* tetragonal GaO4Sb (I41md): DD-RSH-CAM with spin-orbit coupling computed band gap 4.20 eV
* BaIrZn2 (Cmcm): r2SCAN meta-GGA computed band gap 0.00 eV
* SnGe2Si (I-42d): HSE06 hybrid DFT computed band gap 0.95 eV
* K3PtHS2O6Cl2 (Cmc21): GW (G0W0 from r2SCAN) computed band gap 6.02 eV
* orthorhombic Nb6O16Sr (Amm2): HSE06 hybrid DFT computed band gap 3.14 eV
* CaLu2O4 (Pnma): HSE06 hybrid DFT computed band gap 5.35 eV
* Zr2(CN2)N2 (P-3m1): HSE06 hybrid DFT computed band gap 3.03 eV
* rhombohedral Hg7Mg8RhS8Se8 (R3m): HSE06 hybrid DFT computed band gap 1.14 eV
* α-FeP4: HSE06 hybrid DFT computed band gap 2.04 eV; vs experiment: band gap 0.32 eV (monoclinic, 300 K, thermal gap, twice the resistivity activation energy, resistivity vs temperature)
* orthorhombic CaN7 (Fmmm): HSE06 hybrid DFT computed band gap 0.00 eV
* trigonal GeO6TeZn (P312): HSE06 hybrid DFT computed band gap 3.97 eV
* triclinic Li7MgN9O7Si8 (P1): r2SCAN+rVV10 computed band gap 4.70 eV
* orthorhombic BCl14CsZr6 (Cmce): r2SCAN+rVV10 computed band gap 1.34 eV
* rhombohedral GeO12Sr4Ti3 (R-3m): r2SCAN meta-GGA computed band gap 2.56 eV
* tetragonal NbO2 (I41/a): G0W0 with spin-orbit coupling computed band gap 0.99 eV; vs experiment: NbO2 (distorted rutile, body-centred tetragonal, I41/a): band gap 0.85 eV (film, optical absorption)
* PdSnS (Pca21): HSE06 hybrid DFT computed band gap 0.35 eV